CaRh2Zn3 (P6/mmm) by DFT (r2SCAN) => volume 17 Å³ per atom
CaLaH5 (R3m) by r²SCANh => volume 12 Å³ per atom
Mg2HgF6 (P-31m) by DFT (PBEsol) => volume 13 Å³ per atom
KTiF4 (P21/m) by r²SCAN+U => volume 16 Å³ per atom
Hg2GeSe4 (I-4) by r²SCAN+rVV10 => volume 26 Å³ per atom [expt.: volume 25.93 Å³/atom (diffraction)]
Nb3In (Pm-3n) by DFT (PBE) => volume 19 Å³ per atom [expt.: volume 18.64 Å³/atom (diffraction)]
spinel Cu2GeO4 by DFT (r2SCAN) => volume 11 Å³ per atom
K2PtBr4 (P4/mmm) by rev-vdW-DF2 => volume 33 Å³ per atom